Simulation summary

BLYP predicts that triclinic CuCsS₆ (space group P-1, #2) (remark: it relaxed far from the starting structure) has an a of 8.186 Å, a length of lattice vector b of 17.149 Å, a c of 11.618 Å, an α of 79.39 degrees, an angle between the a and c axes of 82.35 degrees and a lattice angle γ of 81.58 degrees. When GeSe (Pnma) is measured, a = 10.842, b = 3.839, c = 4.395 Å (295 K, powder XRD, on the paper's own axes). LDA predicts that α-GeSe (space group Pnma, #62) has an a of 10.594 Å, a length of lattice vector b of 3.823 Å and a c of 4.222 Å. Experimentally, Co3CeB2 (P6/mmm) has a = 5.057 Å (298 K). optB88-vdW gives hexagonal Co₃CeB₂ (space group P6/mmm, #191) an a of 5.045 Å and a c of 3.019 Å. Experiment gives BiPbO2Cl (Cmcm) a = 5.627, b = 12.425, c = 5.575 Å (diffraction, on the paper's own axes). RPBE gives perite BiPbO₂Cl an a of 5.802 Å, a length of lattice vector b of 13.178 Å and a c of 5.724 Å.